DFT-HSE06 run on YCuW2O8 (P2/c), no spin finished: atomic volume = 12.4 Å3/atom; vs measured: YCuW2O8 (P2/c): volume 12.21 Å³/atom (diffraction)
the study of a defect (r2SCAN, against HSE06's band edges, with one trapped carrier's self-interaction removed) run on MgZrO3 (R3c), La(Zr) finished: mid-gap defect formation energy in the most favourable chemical-potential limit = 0.86 eV
r2SCAN+rVV10 run on Bi4TeS5 (201) (C2/m) finished: E_surf = 0.27 J m⁻²
DFT-r2SCAN run on Ti3Ta2C4 (C2/m) finished: shear modulus = 156 GPa, Young's modulus of elasticity = 382 GPa
HSEsol run on Cu12Nb4Te15S (R3m) finished: atomic volume = 25.5 Å3/atom
r2SCAN+rVV10 run on Ir2AsO6 (C2/m) finished: shear modulus = 128 GPa, Young's modulus of elasticity = 315 GPa
DFT-r2SCAN run on Na4Ge2Te5 (P-1) finished: formation energy per atom = -0.72 eV/atom
r2SCAN+U run on Ca3V2O8 (C2/m) finished: density ρ = 3.46 g/cm3, signed distance to the hull of all other phases (positive above) = 1 meV atom⁻¹; vs measured: Ca3V2O8 (II, trigonal, R3c): density 3.172 g/cm³
DD-RSH-CAM with spin-orbit coupling run on In4(P2S6)3 (P21/c) finished: calculated DD-RSH-CAM direct–fundamental gap difference Eg,dir − Eg = 0.08 eV
r2SCAN+rVV10 run on La5Pb2As (Pbam) finished: atomic volume = 33.4 Å3/atom
r2SCAN+rVV10 run on FeTa2S6 (C2/m) finished: formation energy per atom = -0.93 eV/atom
r2SCANh run on Mg4VO5 (I4/m) finished: largest atom-resolved magnetic moment = 2.20 μ_B, magnetization = 0.00 T, E(lowest non-FM order) − E(FM) = -43 meV per magnetic atom
DFT-r2SCAN run on Fe5CoAl6 (P2/m) (remark: the magnetic order is undecided) finished: magnetic moment per atom = 0.00 μB/atom
r2SCAN+rVV10 run on FeSb2Se4 (R-3m) finished: atomic volume = 24.5 Å3/atom
the study of adsorption in HSE06 (starting from r2SCAN's structures) run on La3Au4 (14-50) (R-3) finished: HSE06 ΔE_ads(O) = -2.204 eV
HSE06 (on a learned potential's structures, which DFT didn't relax again where its forces were small, with any size correction from that potential's own relaxations, and in HSE06's lattice) run on V2O5 (Pmmn) (remark: here with no correction for the supercell's size) finished: O vacancy migration barrier along the lowest-energy path (HSE06) = 1.11 eV